At the PBE+U level, Ag5MnF8 (space group P-1) shows a lattice parameter along the a axis of 6.131 Å, a lattice parameter b of 6.333 Å and a c of 7.003 Å.
According to rVV10, Ga4TeSeS2 (space group P3m1) (under biaxial strain of +1.5% in the (0001) plane) has a lattice parameter along the a axis of 3.899 Å, a c of 15.73 Å, a crystal density of 4.407 g/cc, a mean NN distance of 2.493 Å, a minimum distance from S to its nearest neighbors of 2.448 Å and a largest S–ligand distance in the first coordination shell of 2.452 Å.
According to DFT (PBEsol), Sn2Sb2Te5 (space group P1) has a lattice parameter along the a axis of 6.167 Å, a lattice parameter b of 7.520 Å, a c of 7.531 Å, a crystal density of 6.387 g/cc and a mean NN distance of 2.981 Å.
At the DFT (PBE) level, HfZrAs2P2 (space group Pm) shows a lattice parameter along the a axis of 6.677 Å, a lattice parameter b of 3.611 Å, a c of 8.922 Å, a crystal density of 7.434 g/cc, a mean NN distance of 2.648 Å and a conventional unit cell angle β of 90.68 deg.
According to DFT (PBE), Fe2Si5 (space group P4/mmm) (under biaxial strain of -1.5% in the (001) plane) has a lattice parameter along the a axis of 2.643 Å, a c of 25.86 Å, a crystal density of 4.634 g/cc, a mean NN distance of 2.353 Å, a minimum distance from Fe to its nearest neighbors of 2.335 Å and a largest Fe–ligand distance in the first coordination shell of 2.643 Å.
According to DFT (PBEsol), alpha-cristobalite silica (at p = 12 GPa) has a lattice parameter along the a axis of 4.548 Å, a c of 6.033 Å, a crystal density of 3.198 g/cc, a mean NN distance of 1.613 Å, a minimum distance from O to its nearest neighbors of 1.613 Å and a largest O–ligand distance in the first coordination shell of 1.620 Å. When SiO2 (cristobalite, P41212) at ambient pressure is measured, the density is 2.26 g/cm³ (X-ray density, phase in fly ash sintered at 1200 C, X-ray diffraction). When SiO2 (α-cristobalite, P41212) at ambient pressure is measured, a = 4.978, c = 6.948 Å.
According to DFT (PBE), FeNiCdZn (space group Pmm2) (under biaxial strain of -1.2% in the (001) plane) has a lattice parameter along the a axis of 2.721 Å, a lattice parameter b of 4.320 Å, a c of 4.850 Å, a crystal density of 8.513 g/cc, a mean NN distance of 2.614 Å and a minimum distance from Ni to its nearest neighbors of 2.557 Å.
At the DFT (PBEsol) level, PtCo7Ge7Si (space group Cm) shows a lattice parameter along the a axis of 12.06 Å, a lattice parameter b of 6.444 Å, a c of 5.337 Å, a crystal density of 9.158 g/cc, a mean NN distance of 2.316 Å and a conventional unit cell angle β of 90.41 deg.
At the PBE+D3(BJ) level, monoclinic tantalum ditelluride (space group C2/m) (under uniaxial strain of -1% in the [100] direction) shows a lattice parameter along the a axis of 14.35 Å, a lattice parameter b of 3.617 Å, a c of 9.254 Å, a crystal density of 9.624 g/cc, a mean NN distance of 2.738 Å and a minimum distance from Ta to its nearest neighbors of 2.670 Å. Experimentally, TaTe2 (C2/m) has a = 14.76, b = 3.63, c = 9.32 Å (X-ray diffraction at room temperature, on the paper's own axes). Experimentally, unstrained TaTe2 (C2/m) has a density of 9.4 g/cm³.
According to DFT (PBE), HfZrCoP (space group Pm) has a lattice parameter along the a axis of 5.224 Å, a lattice parameter b of 3.619 Å, a c of 7.399 Å, a crystal density of 9.085 g/cc, a mean NN distance of 2.479 Å and a conventional unit cell angle β of 110.0 deg.
At the DFT (PBEsol) level, Hf2Zr3TiN6 (space group P3m1) (under biaxial strain of -3.6% in the (0001) plane) shows a lattice parameter along the a axis of 3.055 Å, a c of 15.99 Å, a crystal density of 9.794 g/cc, a mean NN distance of 2.191 Å, a minimum distance from Hf to its nearest neighbors of 2.187 Å and a largest Hf–ligand distance in the first coordination shell of 2.201 Å.
At the DFT (PBEsol) level, CoPt3Ni2Cu6 (space group Pmm2) (under biaxial strain of +2.4% in the (100) plane) shows a lattice parameter along the a axis of 2.578 Å, a lattice parameter b of 13.02 Å, a c of 4.489 Å, a crystal density of 12.60 g/cc, a mean NN distance of 2.571 Å and a minimum distance from Ni to its nearest neighbors of 2.578 Å.
According to r2SCAN meta-GGA, In2TeS (space group Fmmm) (+0.8% uniaxial strain along [001]) has a lattice parameter along the a axis of 6.975 Å, a lattice parameter b of 11.72 Å, a c of 11.86 Å, a crystal density of 5.333 g/cc, a mean NN distance of 2.828 Å and a minimum distance from S to its nearest neighbors of 2.506 Å.
At the DFT (PBEsol) level, MgZnO2 (space group R3m) (at p = 4 GPa) shows a lattice parameter along the a axis of 3.201 Å, a c of 31.21 Å, a crystal density of 4.376 g/cc, a mean NN distance of 1.954 Å, a minimum distance from O to its nearest neighbors of 1.946 Å and a largest O–ligand distance in the first coordination shell of 1.964 Å.
At the DFT (PBEsol) level, MgZn3O4 (space group P3m1) (-2.4% biaxial strain in the (11-20) plane) shows a lattice parameter along the a axis of 3.212 Å, a c of 10.10 Å, a crystal density of 5.106 g/cc, a mean NN distance of 1.958 Å, a minimum distance from Mg to its nearest neighbors of 1.949 Å and a largest Mg–ligand distance in the first coordination shell of 1.973 Å.
According to DFT (PBEsol), HfMoO5 (space group C2/m) (under uniaxial strain of -2.4% in the [100] direction) has a lattice parameter along the a axis of 7.524 Å, a lattice parameter b of 7.671 Å, a c of 7.225 Å, a crystal density of 5.920 g/cc, a mean NN distance of 1.864 Å and a minimum distance from Mo to its nearest neighbors of 1.763 Å.
At the r2SCAN+D3(BJ) level, In2TeSe (space group P-6m2) shows a lattice parameter along the a axis of 4.172 Å, a c of 34.84 Å, a crystal density of 5.517 g/cc and a mean NN distance of 2.740 Å.
At the r2SCAN meta-GGA level, Ti8C5 (space group R-3m) (+1.5% biaxial strain in the (0001) plane) shows a lattice parameter along the a axis of 6.219 Å, a c of 14.75 Å, a crystal density of 4.468 g/cc, a mean NN distance of 2.127 Å, a minimum distance from C to its nearest neighbors of 2.115 Å and a largest C–ligand distance in the first coordination shell of 2.187 Å. As measured, unstrained Ti8C5 (trigonal ordered, R-3m) has a = 6.115, c = 14.9 Å.
At the r2SCAN meta-GGA level, BiPO4 (space group Cmcm) shows a lattice parameter along the a axis of 6.994 Å, a lattice parameter b of 6.399 Å, a c of 7.202 Å, a crystal density of 6.263 g/cc and a mean NN distance of 1.681 Å. When BiPO4 (P21/m) is measured, the density is 6.323 g/cm³.
At the DFT (PBE) level, Ga2AlN3 (space group R3) shows a lattice parameter along the a axis of 5.520 Å, a c of 15.53 Å, a crystal density of 5.068 g/cc and a mean NN distance of 1.929 Å.
At the DFT (PBEsol) level, LaAgPb5 (space group P4/mmm) (+0.75% biaxial strain in the (001) plane) shows a lattice parameter along the a axis of 5.035 Å, a c of 7.948 Å, a crystal density of 10.57 g/cc, a mean NN distance of 3.126 Å, a minimum distance from La to its nearest neighbors of 3.438 Å and a largest La–ligand distance in the first coordination shell of 3.974 Å.
At the DFT (PBE) level, HfZrO4 (space group Pban) (-1% biaxial strain in the (100) plane) shows a lattice parameter along the a axis of 5.128 Å, a lattice parameter b of 5.209 Å, a c of 5.057 Å, a crystal density of 8.205 g/cc, a mean NN distance of 2.074 Å and a minimum distance from Zr to its nearest neighbors of 2.079 Å.
At the DFT (PBEsol) level, Fe3NiB4 (space group Imm2) (+1.2% biaxial strain in the (010) plane) shows a lattice parameter along the a axis of 2.947 Å, a lattice parameter b of 2.877 Å, a c of 14.84 Å, a crystal density of 7.112 g/cc, a mean NN distance of 1.960 Å and a minimum distance from Ni to its nearest neighbors of 2.121 Å.
At the DFT (PBE) level, Zn2SSe (space group P3m1) (under biaxial strain of -4.5% in the (0001) plane) shows a lattice parameter along the a axis of 3.771 Å, a c of 6.658 Å, a crystal density of 4.898 g/cc, a mean NN distance of 2.351 Å, a minimum distance from Zn to its nearest neighbors of 2.332 Å and a largest Zn–ligand distance in the first coordination shell of 2.466 Å.
According to DFT-LDA, AgCuAl6 (space group P4/mmm) has a lattice parameter along the a axis of 5.563 Å, a c of 3.939 Å, a crystal density of 4.540 g/cc, a mean NN distance of 2.735 Å, a minimum distance from Cu to its nearest neighbors of 2.742 Å and a largest Cu–ligand distance in the first coordination shell of 2.782 Å.
According to DFT (PBEsol), Zr2GeSiO8 (space group I-4) has a lattice parameter along the a axis of 4.803 Å, a c of 10.51 Å, a crystal density of 5.634 g/cc and a mean NN distance of 1.789 Å.
According to r2SCAN meta-GGA, InSbSe3 (space group R3m) (at p = 8 GPa) has a lattice parameter along the a axis of 3.943 Å, a c of 25.13 Å, a crystal density of 6.970 g/cc and a mean NN distance of 2.714 Å. In the lab, InSbSe3 (α, orthorhombic) at ambient pressure shows a density of 6.11 g/cm³ (calculated from lattice parameters).
At the DFT (PBE) level, Cu2InAlO4 (space group P-3m1) (under uniaxial strain of -0.5% in the [0001] direction) shows a lattice parameter along the a axis of 3.116 Å, a c of 11.61 Å, a crystal density of 5.661 g/cc, a mean NN distance of 1.915 Å, a minimum distance from In to its nearest neighbors of 2.154 Å and a largest In–ligand distance in the first coordination shell of 2.154 Å.
According to DFT (PBE), Pr2Mn2In (space group Cmce) has a lattice parameter along the a axis of 5.856 Å, a lattice parameter b of 10.20 Å and a c of 8.303 Å.
According to DFT (PBEsol), WTiSi2 (space group Pmc2_1) (under biaxial strain of +3% in the (001) plane) has a lattice parameter along the a axis of 4.042 Å, a lattice parameter b of 4.961 Å, a c of 5.829 Å, a crystal density of 8.181 g/cc, a mean NN distance of 2.554 Å and a minimum distance from Ti to its nearest neighbors of 2.560 Å.
According to DFT (PBEsol), zinc-blende cadmium telluride (under uniaxial strain of +1% in the [111] direction) has a lattice parameter along the a axis of 6.502 Å, a crystal density of 5.800 g/cc, a mean NN distance of 2.814 Å, a minimum distance from Cd to its nearest neighbors of 2.814 Å, a largest Cd–ligand distance in the first coordination shell of 2.820 Å and an average strain perpendicular to the loading direction of -0.290 %. In experiments on unstrained CdTe (F-43m), the density is 5.855 g/cm³. In experiments on unstrained CdTe (zincblende (B3), F-43m), a = 6.44 Å.
At the DFT (PBEsol) level, HfWO5 (space group Pm) (under biaxial strain of -3% in the (100) plane) shows a lattice parameter along the a axis of 3.926 Å, a lattice parameter b of 3.681 Å, a c of 6.361 Å, a crystal density of 8.053 g/cc, a mean NN distance of 1.878 Å and a minimum distance from W to its nearest neighbors of 1.790 Å.